Formula; Space group; System; Theory; Remark; Result; experiment
ordered K₀.₅Na₀.₅Mg₀.₂₅Zn₀.₇₅P; Fmm2, No. 42; +1% [100] uniaxial strain; HSE06; -; "lattice parameter a 8.407 angstrom; lattice parameter b 8.357 angstrom; c-axis length 15.02 angstrom; calculated density 2.950 g/cm^3; mean nearest-neighbor separation 2.718 angstrom; shortest P nearest-neighbour distance 2.473 angstrom"; -
marcasite-type FeSe2; Pnnm; at 4 GPa; r2SCAN; -; "lattice parameter a 4.734 angstrom; lattice parameter b 5.706 angstrom; c-axis length 3.546 angstrom; calculated density 7.412 g/cm^3; mean nearest-neighbor separation 2.336 angstrom; shortest Fe nearest-neighbour distance 2.336 angstrom"; "FeSe2 (Pnnm): a = 4.804, b = 5.784, c = 3.586 Å (diffraction, on the paper's own axes); FeSe2 (Pnnm) at ambient pressure: density 7.134 g/cm³ (300 K)"
Zr4AsN2S; P-6m2; -; r2SCAN; -; "lattice parameter a 3.427 angstrom; c-axis length 12.11 angstrom; calculated density 6.737 g/cm^3; mean nearest-neighbor separation 2.404 angstrom"; -
Ti3Mo3Ge2Si; P-62m; -; r2SCAN; -; "lattice parameter a 6.997 angstrom; c-axis length 3.270 angstrom; calculated density 7.243 g/cm^3; mean nearest-neighbor separation 2.561 angstrom"; -
γ-P₃N₅; -; at 4 GPa; r2SCAN; -; "lattice parameter a 2.602 angstrom; lattice parameter b 12.77 angstrom; c-axis length 4.350 angstrom; calculated density 3.745 g/cm^3; mean nearest-neighbor separation 1.653 angstrom; shortest N nearest-neighbour distance 1.568 angstrom"; "P3N5 (Imm2): a = 2.613, b = 12.872, c = 4.4 Å (diffraction, on the paper's own axes); P3N5 (γ, Imm2) at ambient pressure: density 3.65 g/cm³"
ScInW₂O₈; P3̄m1, No. 164; at 2 GPa; r2SCAN; -; "lattice parameter a 5.792 angstrom; c-axis length 7.070 angstrom; calculated density 5.300 g/cm^3; mean nearest-neighbor separation 1.880 angstrom; shortest O nearest-neighbour distance 1.739 angstrom; distance from oxygen to the furthest atom in its first coordination sphere 1.786 angstrom"; -
BaPb₃S₄; Cmmm, No. 65; +1.6% [010] uniaxial strain; r2SCAN; -; "lattice parameter a 8.598 angstrom; lattice parameter b 12.37 angstrom; c-axis length 4.302 angstrom; calculated density 6.442 g/cm^3; mean nearest-neighbor separation 3.027 angstrom; shortest Pb nearest-neighbour distance 2.987 angstrom"; -
Rh₂GaB₂; I4/mmm, No. 139; -; r2SCAN; -; "lattice parameter a 3.009 angstrom; c-axis length 12.23 angstrom; calculated density 8.913 g/cm^3; mean nearest-neighbor separation 2.234 angstrom"; -
Ruddlesden-Popper Sr3Fe2O6; I4/mmm; -; r2SCAN; not the ground state; "lattice parameter a 3.893 angstrom; c-axis length 19.96 angstrom; calculated density 5.166 g/cm^3; mean nearest-neighbor separation 2.090 angstrom; shortest Fe nearest-neighbour distance 1.894 angstrom; distance from iron to the furthest atom in its first coordination sphere 1.973 angstrom"; -
Be₂Al₂Si₂P₅N; P1, No. 1; -2.4% [100] uniaxial strain; r2SCAN; -; "lattice parameter a 6.018 angstrom; lattice parameter b 6.167 angstrom; c-axis length 6.768 angstrom; calculated density 2.608 g/cm^3; mean nearest-neighbor separation 2.032 angstrom; shortest N nearest-neighbour distance 1.851 angstrom"; -
KZrF5; Immm; -; r2SCAN; -; "lattice parameter a 4.188 angstrom; lattice parameter b 7.417 angstrom; c-axis length 9.118 angstrom; calculated density 2.642 g/cm^3; mean nearest-neighbor separation 2.084 angstrom; shortest Zr nearest-neighbour distance 1.972 angstrom"; -
Hf₂SnSSe₅; P3m1, No. 156; -; r2SCAN+rVV10; -; "lattice parameter a 3.754 angstrom; c-axis length 18.55 angstrom; calculated density 6.620 g/cm^3; mean nearest-neighbor separation 2.654 angstrom"; -
In₂Ti₂O₇; C2/m, No. 12; -2% equibiaxial strain in (001); HSE06; -; "lattice parameter a 6.337 angstrom; lattice parameter b 8.891 angstrom; c-axis length 5.301 angstrom; calculated density 4.935 g/cm^3; mean nearest-neighbor separation 1.870 angstrom; shortest O nearest-neighbour distance 1.777 angstrom"; -
N₂O; Pnma, No. 62; at 4 GPa; HSE06+D3; -; "lattice parameter a 5.599 angstrom; lattice parameter b 5.184 angstrom; c-axis length 5.112 angstrom; calculated density 1.970 g/cm^3; mean nearest-neighbor separation 1.143 angstrom; shortest O nearest-neighbour distance 1.185 angstrom"; N2O (solid, Pa-3) at ambient pressure: density 1.605 g/cm³ (78 K)
cristobalite-type AlPO₄; I4̄, No. 82; -; HSE06; -; "lattice parameter a 5.088 angstrom; c-axis length 7.406 angstrom; calculated density 2.113 g/cm^3; mean nearest-neighbor separation 1.555 angstrom; shortest P nearest-neighbour distance 1.519 angstrom; distance from phosphorus to the furthest atom in its first coordination sphere 1.519 angstrom"; AlPO4 (phase not stated): density 2.6 g/cm³ (298 K)
IrSnSe₄; C2/m, No. 12; -1.6% equibiaxial strain in (100); r2SCAN+D3(BJ); -; "lattice parameter a 11.64 angstrom; lattice parameter b 3.654 angstrom; c-axis length 6.541 angstrom; calculated density 7.652 g/cm^3; mean nearest-neighbor separation 2.509 angstrom; shortest Sn nearest-neighbour distance 2.670 angstrom"; -